Computed values

NaMnAs (space group P4/nmm), +4.5% shear strain between [110] and [001] by DFT-PBEsol → largest spin moment on one atom 3.512 μB [experiment: unstrained NaMnAs (tetragonal Cu2Sb-type, P4/nmm): ordered moment 4 μB (powder, for Mn, neutron diffraction)]
Fe4PtNi3 (space group P4/mmm), +2.25% shear strain between [001] and [110] by PET-OMat-S (machine-learned potential) → energy relative to the unstrained cell 2.267 meV/atom, shear stress 2.710 GPa